DFT results

| Formula | Space group | Case | Method | Remark | V/N [Å³/atom] | experiment |
|---|---|---|---|---|---|---|
| Ga3AgSc2 | Pmm2, orthorhombic | at 4 GPa | BLYP | - | 18.4 | - |
| In2Sr | I4_1/amd, tetragonal | - | vdW-DF-C09 | - | 31.5 | - |
| ZnSrBaN2 | I4mm, tetragonal | - | DFT-LDA | - | 19.6 | - |
| beta-cristobalite silicon(IV) oxide | I-42d, tetragonal | - | optB88-vdW | - | 14.6 | SiO2 (P3221): volume = 12.56 Å³/atom (diffraction) |
| Mg3NBi | Pm-3m, cubic | at 10 GPa | PET-OMat-S+D3(BJ) (machine-learned potential) | - | 15.1 | - |
| CdMgSSe | P4/mmm, tetragonal | - | HSE | - | 20.6 | - |
| titanium monoaluminide (TiAl) | P-6m2, hexagonal | - | r²SCAN | - | 16.5 | - |
| magnesium silicon arsenide (MgSiAs2) | Pna2_1, orthorhombic | - | rMS-RPBEl | - | 24.1 | - |
| Hg2ZnTe3 | I-4m2, tetragonal | - | SOGGA | - | 31.8 | - |
| InSr3 | P4/mmm, tetragonal | - | r²SCAN | - | 44.9 | - |
| CsSr2NaCl6 | R3, rhombohedral | - | BLYP | - | 35.4 | - |
| TiSiC2 | R3m, rhombohedral | ε_[0001] = -1%, uniaxial | r²SCAN | - | 11.7 | - |
| dilanthanum trisulfide (La2S3) | C2/m, monoclinic | - | GGA-PBEsol | - | 30.5 | La2S3 (Pnma): volume = 25.78 Å³/atom (diffraction) |
| As2Se3 | C2/m | - | r2SCAN+D3(BJ) | - | 24.0 | volume = 23.13 Å³/atom (diffraction) |
| CoBa3N2O | P4/mmm, tetragonal | - | r²SCAN | - | 21.8 | - |
| MnP-type nickel monogermanide | - | ε_[001] = +2%, uniaxial | r2SCAN+rVV10 | - | 13.2 | unstrained NiGe (Pnma): volume = 13.40 Å³/atom (diffraction) |
| Au3Pt | Pmm2, orthorhombic | - | DFT-LDA | - | 16.2 | - |
| cadmium selenogallate (CdGa2Se4) | P-42m, tetragonal | - | r²SCAN | - | 26.1 | CdGa2Se4 (I-4): volume = 25.28 Å³/atom (diffraction) |
| Al2In2P3As | R3m, rhombohedral | - | HSE | - | 23.6 | - |
| CdScLaLi | F-43m, cubic | - | HSE03 | - | 26.2 | - |
| diniobium pentoxide (Nb2O5) | P2_1/m, monoclinic | - | SCAN+rVV10 | - | 12.2 | Nb2O5 (C2/c): volume = 11.91 Å³/atom (diffraction) |
| Al4InSb5 | Imm2, orthorhombic | - | GGA-PBEsol | - | 30.2 | - |
| GeSiC2 | R3m, rhombohedral | at 10 GPa | DFT-LDA | - | 10.9 | - |
| TiCu2As2 | P-3m1, trigonal | - | HSE12s | - | 16.1 | - |
| wurtzite magnesium telluride | P6_3mc, hexagonal | +1.5% isotropic strain within the (0001) plane | DFT-LDA | - | 33.4 | unstrained MgTe (P63mc): volume = 33.00 Å³/atom (diffraction) |
| rock-salt CaO | Fm-3m | at 8 GPa | GGA-PBEsol | - | 12.8 | CaO (Fm-3m) at ambient pressure: volume = 13.94 Å³/atom (298 K, diffraction) |
| PtCoMg2Sb2 | P-4m2, tetragonal | - | HISS | - | 19.1 | - |
| AuLi2Cl | Fm-3m, cubic | - | rSCAN | - | 18.5 | - |
| Ca3Mg3N4 | C2 | - | GGA-PBEsol | - | 14.9 | - |
| RuGe2 | C2/m, monoclinic | - | mBEEF | - | 15.2 | - |
| NaRbO | R-3m, rhombohedral | - | r²SCAN | doubtful: two programs disagree under PBEsol | 21.3 | - |
| B11 AgTi | P4/nmm, tetragonal | ε_[110] = +0.8%, uniaxial | HISS | - | 17.3 | unstrained AgTi (P4/mmm): volume = 17.17 Å³/atom (diffraction) |